DFT results

We ran r²SCAN on Ca3Cr2O7 [Cmc21] and found that its calculated minimum vertical gap between the valence and conduction bands is 0.53 eV.

We ran HSE06+D3 on AgCuCdSiS4 [I-4, #82] and found that its calculated minimum vertical gap between the valence and conduction bands is 2.28 eV, its calculated band gap with SOC is 2.27 eV, its crystallographic density Dx is 4.58 g cm⁻³ and its energy relative to competing phases is 11 meV/atom.

We ran HSE06 on Cu2ZnSiSe2S2 [C2, #5] and found that its calculated minimum vertical gap between the valence and conduction bands is 2.11 eV and its calculated band gap with SOC is 2.08 eV.

When LaAgO2 [R-3m, #166] is calculated with HSE06, the calculated minimum vertical gap between the valence and conduction bands is 4.27 eV.

We ran HSE06 on Na3VO4 [Pmn21] and found that its calculated minimum vertical gap between the valence and conduction bands is 5.82 eV.

We ran HSE06 on Mg3TeO6 [R-3, #148] and found that its calculated minimum vertical gap between the valence and conduction bands is 5.42 eV and its calculated band gap with SOC is 5.18 eV.

In experiments on CuAlTe2 (I-42d), the band gap is 2.06 eV, the band gap is 2.06 eV and the density is 5.47 g/cm³ (chalcopyrite, 298 K). When CuAlTe2 [I-42d, #122] is calculated with HSEsol, the calculated minimum vertical gap between the valence and conduction bands is 2.23 eV, the calculated band gap with SOC is 2.02 eV, the crystallographic density Dx is 5.36 g cm⁻³ and the energy relative to competing phases is -70 meV/atom.

We ran HSE06 on BaHo2Te4 [Pnma, #62] (remark: 4f levels left out) and found that its calculated minimum vertical gap between the valence and conduction bands is 1.35 eV and its calculated band gap with SOC is 1.13 eV.